* alpha-PtO2 (P63mc), two-dimensional (2D) nanosheet, number of layers: 1: PBE+D3(BJ) VBM depth below vacuum 7.00 eV
* SiO2 (Cc), (010) slab, film thickness 13.1 Å: PBE+D3 VBM depth below vacuum 6.48 eV; vs experimental value: SiO2 (amorphous): ionisation energy = 9.4 eV
* wurtzite CdS (P63mc), (11-20) surface, 4.1 Å film: HSE06@PBE VBM depth below vacuum 6.81 eV; vs experimental value: CdS (P63mc): ionisation energy = 7.26 eV (photoemission)
* Zn4S3Se (P3m1), (11-20) surface, 3.8 Å film: LDA VBM depth below vacuum 6.37 eV
* rutile-type ZrO2, (001) slab, film thickness 4.9 Å: PBEsol VBM depth below vacuum 4.69 eV
* RbNaHI (P4mm), (110) slab, film thickness 6.1 Å: AM05 VBM depth below vacuum 4.21 eV
* Ag2Se (Cmcm), (010) slab, film thickness 7.8 Å: PBEsol VBM depth below vacuum 5.16 eV
* ordered InTe0.5Se0.5 (R3m), two-dimensional (2D) nanosheet, 2L: r²SCAN+D3(BJ) (remark: doubtful) VBM depth below vacuum 5.29 eV
* CuPt-ordered Ga0.5Al0.5As (R3m), (11-20) slab, film thickness 6.0 Å: r2SCAN VBM depth below vacuum 5.46 eV
* Cs3CoF6 (Fm-3m), (110) surface, 6.8 Å film: r2SCAN (remark: not the ground state) VBM depth below vacuum 5.17 eV
* diamond cubic Si (Fd-3m), (110) surface, 3.8 Å film, hydrogen-capped: PBEsol VBM depth below vacuum 5.08 eV
* K2PtCl6-type Rb2TiCl6, (111) slab, film thickness 17.7 Å: SCAN VBM depth below vacuum 7.07 eV